Simulation summary

## NbAuAl2 (space group P4/mmm)
PBEsol+DMFT results
largest lasting moment of a d shell in the paramagnet: 0.116 μB
largest instantaneous moment of a d shell: 1.727 μB
mass enhancement of the quasiparticles: 1.100

## Hf3 Te2 (space group I4/mmm), +1.5% biaxial strain in (001), no Poisson relaxation
HSE06+D3(BJ) results
remark: without LO-TO splitting
highest zone-center phonon: 181 cm⁻¹

## BeGaAlTe4 (space group I-4), +1.6% biaxial strain in the (001) plane
DFT (r2SCAN) results
remark: without LO-TO splitting
highest zone-center phonon: 433 cm⁻¹

## Cs2 Mg1 Pb1 S4 (space group I-42m)
r2SCAN+rVV10 results
formation energy: -1.2 eV per atom

## Ag3InSnBi (space group R3)
DFT (r2SCAN) results
volume: 23 Å³ per atom

## Cu4 Sc1 Ti1 Zr6 (space group I4mm)
DFT-PBEsol results
volume: 18 Å³ per atom

## scandium niobate (space group C2/m)
GW (G0W0@PBEsol) results
computed band gap: 5.2 eV
measured: ScNbO4 (monoclinic wolframite-type, P2/c): band gap = 4.8 eV (powder, UV-vis diffuse reflectance)

## Ba1 Br6 Ni1 Zn1 (space group P312)
DFT (r2SCAN) results
remark: doubtful
electron effective mass: 3.75 electron masses

## Ir1 Ni1 Pd1 Ta1 (space group I-4m2)
DFT-PBEsol results
elastic constant C13: 224.8 GPa
elastic constant C33: 400.4 GPa
elastic constant C44: 143.1 GPa
Poisson's ratio (Hill average): 0.316
longitudinal speed of sound in a polycrystal: 5.172 km/s
transverse speed of sound in a polycrystal: 2.685 km/s

## In2GaAlO6 (space group P-6m2)
DFT-PBEsol results
bulk modulus: 192 GPa

## PdNi2AgSn2 (space group Cmmm)
MACE-MPA-0 (machine-learned potential) results
volume: 18 Å³ per atom

## As1 Rb1 S2 (space group Cc), -1% (010) biaxial strain
DFT-PBEsol results
remark: without LO-TO splitting
highest zone-center phonon: 428 cm⁻¹

## In2Ga2S3Te (space group Cm)
DFT (r2SCAN) results
remark: doubtful: it includes the strain energy of another functional's geometry
formation energy: -0.6 eV per atom

## La3H2FCl6 (space group Cm)
vdW-DF2 results
remark: doubtful
hole mass (harmonic mean over directions): 5.100 m_e

## Cd1 Mg3 S1 Se2 Te1 (space group Cm)
DFT (r2SCAN) results
lowest optical phonon at the zone centre (negative if imaginary): 57.81 cm⁻¹

## Tl2GaAl2N5 (space group I-4m2)
DFT-PBEsol results
remark: doubtful: two programs disagree under PBEsol
formation energy: -0.3 eV per atom